First-principles data

With rVV10, we obtain for HfTeSe (C2/m) (4 GPa) a density of states within about 0.2 eV of the Fermi energy of 0.172 states/eV per atom. Calculations on Ta₃Nb₂Au (P4/mmm) with LDA+SOC yield a density of states within about 0.2 eV of the Fermi energy of 0.952 states/eV per atom. Calculations on ZnTe (P6₄22) (+2.25% strain along [0001], no Poisson relaxation) with HSE06 (remark: without LO-TO splitting) yield a maximum zone-center phonon frequency (no LO-TO splitting) of 181 1/cm. In experiments on unstrained ZnTe (zinc blende, F-43m), the highest zone-centre phonon is 177 cm⁻¹ (single crystal, 300 K, off-resonance Raman). Calculations on ordered Cd₀.₂₅Hg₀.₂₅Zn₀.₅Te (P4̄2m) with GGA-PBEsol yield a directional harmonic mean hole mass ⟨1/m_h*⟩⁻¹ of 0.093 m_e, a VRH shear modulus G of 18.18 GPa, a Hill Young's modulus E_H of 48.15 GPa, an elastic stiffness c11 of 60.45 GPa, an elastic stiffness c12 of 37.70 GPa and an elastic stiffness c13 of 38.35 GPa. Calculations on BaCu₂Al (R3̄m) (+2.25% strain along [0001], no Poisson relaxation) with HSE06 yield a frequency of the lowest Γ-point optical mode (negative values denote imaginary frequencies) of 49.35 1/cm. Calculations on ordered Hg₀.₅Zn₀.₅Se (Pmc2₁) with SCAN0 yield a calculated bandgap of 1.8 eV. With PET-OMat-S+D3(BJ) (machine-learned potential), we obtain for ordered Mg₀.₄Cd₀.₆S₀.₆Te₀.₄ (R3m) (+0.8% axial strain in the [112̄0] direction) a frequency of the lowest Γ-point optical mode (negative values denote imaginary frequencies) of 21.12 1/cm. With optB88-vdW, we obtain for In₇N₂P₅ (R3m) (remark: doubtful: it includes the strain energy of another functional's geometry) an E_f of 0.0 eV per atom.